Crystal  Symmetry  Case  Theory  Computed electronic band gap [eV]  experiment
Cu<sub>2</sub>CdSnO<sub>4</sub>  P-3m1  -0.75% biaxial strain parallel to (0001)  hybrid DFT (HSE06)  0.0  -
HfZrW<sub>2</sub>P<sub>4</sub>  Pmm2  -0.75% biaxial strain parallel to (010)  DFT-PBE  0.0  -
Sn<sub>5</sub>O<sub>6</sub>  P2<sub>1</sub>/c  +2% [001] uniaxial strain  HSE06@PBE  2.2  -
La<sub>2</sub>ScLuO<sub>6</sub>  Pm  -  DFT (r2SCAN)  4.1  -
Cd<sub>4</sub>MgSe<sub>5</sub>  I-4m2  -  rSCAN  1.3  -
MgZn<sub>5</sub>O<sub>6</sub>  P31m  -  GW (G0W0 from PBE)  2.3  -
Zr<sub>3</sub>TiN<sub>4</sub>  Pm-3m  -  WC  0.0  -
Ce3Sn  Pm-3m  -  WC  0.0  band gap = 0 eV (Cu3Au type, a metal, no gap)
SrGeO3  R32  at 5 GPa  HSE06@PBE  3.0  SrGeO3 (cubic perovskite, Pm-3m) at ambient pressure: band gap = 2.7 eV
KLaHf<sub>2</sub>O<sub>6</sub>  Amm2  -  HSE06@PBE  5.5  -
CuPt-ordered In<sub>2</sub>PAs  -  -  r²SCAN+D3(BJ)  0.6  -
anatase hafnium oxide  -  -  GW (G0W0 from PBEsol)  6.5  HfO2 (monoclinic, P21/c): band gap = 5.8 eV